Compound, Symmetry, System, Theory, Remark, Result, experimental value
NaSi2N3, Cmc21, -, DFT-PBEsol, -, lattice constant a 9.493 Å; lattice parameter b 5.503 Å; c-axis length 4.882 Å; density ρ 3.156 g cm⁻³; nearest-neighbor distance averaged over all atoms 1.831 Å; mean bond length at the Na site for 5-fold coordination 2.470 Å, "a = 9.468, b = 5.502, c = 4.878 Å (293 K, diffraction, on the paper's own axes)"
SnGe₅, C2/m, "point defect As_Sn, 16.7% As doping", DFT-PBEsol, -, lattice constant a 13.64 Å; lattice parameter b 4.109 Å; c-axis length 11.65 Å; average bond length at the dopant site (4 nearest neighbors) 2.520 Å; atomic volume change ΔΩ/Ω0 -0.579 %, -
α-PbO2-type TiO₂ (100), -, film 4.5 angstroms in thickness, DFT-PBEsol, -, surface formation energy 1.21 J/m², "TiO2 (rutile, P42/mnm): mean surface energy = 2.2 J/m² (surface enthalpy)"
BiSbTe3, P2/m, "sheet, 1 layer", PBE+D3(BJ), -, electron effective mass 0.10 mₑ, -
BaAl4, I4/mmm, -, DFT-PBEsol, -, formation energy from the elements -0.24 eV per atom, formation enthalpy = -28 kcal/mol (298 K)
Ti₂ZrHfO₈, C222, "point defect Hf_Ti (q = 0), 36-atom simulation cell", WC, -, computed largest spacing between adjacent energy levels near the Fermi level 2.591 eV; computed HOMO-LUMO gap 2.591 eV, -
defect chalcopyrite Ga₂ZnS₄, -, "point defect Sᵢ (q = 0), 35-site supercell, all Δμ = 0 relative to the elemental phases", MACE-MPA-0 (machine-learned potential), -, formation energy 1.90 eV, -
Na2LaLuS4, C2/m, "(010) surface, 10.1 Å film", hybrid DFT (HSE06), -, computed E_gap 3.02 eV, -
beta-tin-type InSb, I4̄m2, -, DFT (r2SCAN), -, formation energy from the elements -0.04 eV per atom, InSb (F-43m): formation enthalpy = -30.5 kJ/mol (298.15 K)
InAs, -, "slab cut parallel to the (110) plane, ~13 Å thick, outermost As replaced by Sb", DFT-PBE, -, electron affinity (EA) 4.25 eV, -
MnTe₂ (001), Pa3̄, film 6.3 angstroms in thickness, DFT-PBE, -, workfunction 4.33 eV, -
AlGa₂In₂N₅, R3m, "point defect Al_In (q = 0) (site 2 of 2), 40-site supercell, all Δμ = 0 relative to the elemental phases", PET-OMat-S (machine-learned potential), -, formation energy -2.63 eV, -
ZnCd₂SeTe₂, Imm2, -, DFT (LDA), -, volume per atom 28.8 Å3/atom, -
NbSSe, P6₃mc, "nanosheet, 4 monolayers", rev-vdW-DF2, -, cleavage energy Ecl 0.47 J/m², -
Be₂BrCl₃, Cm, -, r2SCAN+D3(BJ), -, volume per atom 23.0 Å3/atom, -
Ge₂STe, Pmc2₁, -, PBE0@PBE, -, computed E_gap 1.69 eV, -
TiSe₂O₆, P2₁/c, -, DFT-PBEsol, -, formation energy from the elements -1.61 eV per atom, -
SnC, P6₃mc, "point defect Fe_Sn (site 2 of 2), substitution level 1/16", DFT-PBEsol, "doubtful: the moment doesn't fit the electron count, so bands are partly filled on this k-mesh", net spin magnetisation per cell 2.114 μ_B; largest local magnetic moment (spin contribution) 1.709 μ_B, -
CoNiSi4, C2/m, "(100) surface, 12.3 Å film", DFT-PBE, doubtful: it includes the strain energy of another functional's geometry, surface formation energy 1.31 J/m², -
GaAlIn₂O₆, Pm, -, DFT-PBE, -, electron effective mass 0.22 mₑ, -
Ga2TeSe, P-3m1, "sheet, 1 layer", HSE06@PBE, -, computed minimum direct energy gap 1.907 eV, "GaTe0.5Se0.5 (alloy, monoclinic, C2/m): band gap = 1.8 eV (nanostructure, photoluminescence)"
GaPtCa (010), Pnma, film 8.8 angstroms in thickness, DFT-PBEsol, -, N(E) within ~0.2 eV of EF 0.557 states/eV per atom, -
Zn₂Hg₅Cd₃Te₁₀, P1, -, DFT (LDA), doubtful: it includes the strain energy of another functional's geometry, formation energy from the elements -0.25 eV per atom, -
C40 VSi₂ (0001), -, film 10.5 angstroms in thickness, DFT-PBEsol, -, workfunction 4.19 eV, VSi2 (P6222): work function = 3.2 eV (298 K)